When Pb2O3 (P21/c) is measured, the volume is 15.28 Å³/atom (diffraction). At the LAK level, Pb2O3 [P21/c] shows a mean atomic volume of 16.4 Å³/atom.